## Ge1 Na2 S4 Sr1 [R3c]
r²SCAN results
volume per atom: 23 A^3/atom
experiment: volume 23.15 Å³/atom (296 K, diffraction)

## Sr2CuO2Cl2 (strontium copper oxychloride) [I4/mmm]
r²SCAN results
volume per atom: 18 A^3/atom
experiment: volume 17.63 Å³/atom (diffraction)

## LBO (lithium triborate) [Pna21]
PET-MAD (a learned potential that was trained on r²SCAN), at its own relaxed structure and not DFT's results
volume per atom: 9 A^3/atom
experiment: volume 8.97 Å³/atom (248 K, diffraction)

## rock-salt gadolinium nitride
PBE+D3 results
volume per atom: 15 A^3/atom
experiment: volume 15.62 Å³/atom (diffraction)

## ICl (iodine monochloride) [P21/c]
PBE0 results
remark: it relaxed far from the starting structure
volume per atom: 46 A^3/atom
experiment: volume 35.72 Å³/atom (diffraction)

## NbN (niobium nitride) [Fm-3m]
BLYP results
volume per atom: 11 A^3/atom
experiment: volume 10.50 Å³/atom (diffraction)

## paraelectric antimony sulfoiodide [Pnma]
PBE+D3 results
volume per atom: 29 A^3/atom
experiment: volume 29.73 Å³/atom (diffraction)

## In4Se3 (tetraindium triselenide) [Pnnm]
optB86b-vdW results
volume per atom: 28 A^3/atom

## Au2 Ge2 La1 [I4/mmm]
BLYP results
volume per atom: 23 A^3/atom

## CeSi (cerium monosilicide) [Pnma]
rev-vdW-DF2 results
volume per atom: 23 A^3/atom
experiment: volume 24.42 Å³/atom (diffraction)

## TaCl4 (tantalum tetrachloride) [C2/m]
PET-MAD (a learned potential that was trained on r²SCAN), at its own relaxed structure and not DFT's results
volume per atom: 26 A^3/atom
experiment: volume 24.57 Å³/atom (diffraction)

## Br1 Cu1 Se3 [Pmna]
SCAN results
volume per atom: 26 A^3/atom
experiment: volume 24.80 Å³/atom (diffraction)